Computed values

Bi$_{2}$CuMgSr (P3m1, no. 156) by RPBE -> enthalpy of formation -0.3 eV per atom
PdCoRuSi$_{6}$ (I4mm, no. 107) by PBE -> enthalpy of formation -0.3 eV per atom
HfVO4 (I-4m2), spins ferromagnetic by RPBE (remark: doubtful: it includes the strain energy of another functional's geometry) -> enthalpy of formation -2.7 eV per atom
Sc$_{2}$SrB$_{2}$O$_{7}$ (R32, no. 155) by r²SCAN+rVV10 -> enthalpy of formation -3.2 eV per atom
PtMn$_{2}$Fe (Pmmm, no. 47) by PET-OMat-S (machine-learned potential) (remark: not the ground state) -> enthalpy of formation -0.1 eV per atom
γ-Si$_{3}$N$_{4}$ (Fd$\bar{3}$m, no. 227) by PW91 -> enthalpy of formation -1.1 eV per atom; vs experiment: formation enthalpy = -776 kJ/mol, or -1.149 eV/atom (powder, oxide melt drop solution calorimetry)
NiFeAsBr (P3m1, no. 156) by LDA (remark: doubtful: it includes the strain energy of another functional's geometry) -> enthalpy of formation -0.1 eV per atom
CuZnTi2O6 (R3) by MACE-MPA-0 (machine-learned potential) -> enthalpy of formation -2.3 eV per atom